Simulation summary

Q: What does HSE06 give for tetragonal TaZnAl$_{2}$ (space group #119)?
A: The calculated band-gap energy is 0.00 eV.

Task: estimate the PBEsol result for trigonal NbV$_{5}$ (space group #164) (uniaxial strain ∥ [0001]: -2%).
Answer: calculated band-gap energy 0.00 eV

Task: estimate the PBEsol result for FeZn2Al6 (space group P-62m) (+1% biaxial strain in the (0001) plane, other dimensions held).
Answer: calculated band-gap energy 0.00 eV

Task: estimate the vdW-DF3-opt2 result for tetragonal HgSnSeTe (space group #123).
Answer: calculated band-gap energy 0.00 eV

Q: What does HSE06 give for monoclinic ZnHgS$_{2}$ (space group #11) (cell parameters taken from CdHgS$_{2}$)?
A: The calculated band-gap energy is 1.87 eV.

Task: estimate the PBEsol+SOC result for tetragonal MnAg$_{9}$Au$_{2}$ (space group #123).
Answer: calculated band-gap energy 0.00 eV

Q: What does B3PW91 give for monoclinic BiS$_{2}$ (space group #12)?
A: The calculated band-gap energy is 2.27 eV.
In experiments on BiS2 (monoclinic high-pressure phase, C2/m), the band gap is 1.1 eV (powder, UV-Vis-NIR spectroscopy).

Q: What does r²SCAN give for cubic PtPdSi$_{2}$ (space group #225)?
A: The calculated band-gap energy is 0.00 eV.

Q: What does HSE06 give for orthorhombic TiMo$_{2}$TaSi$_{4}$ (space group #25) ((100) biaxial strain, ε = -2.4%)?
A: The calculated band-gap energy is 0.00 eV.

Task: estimate the r²SCAN0 result for ZrMo2O8 (space group P-3m1) (at 1.5 GPa).
Answer: calculated band-gap energy 5.58 eV

Q: What does HSE06 give for orthorhombic TiRhPtCu (space group #47)?
A: The calculated band-gap energy is 0.00 eV.

Task: estimate the HSEsol result for orthorhombic TaS$_{2}$ (space group #42) (relaxed from the Fmm2 structure).
Answer: calculated band-gap energy 0.00 eV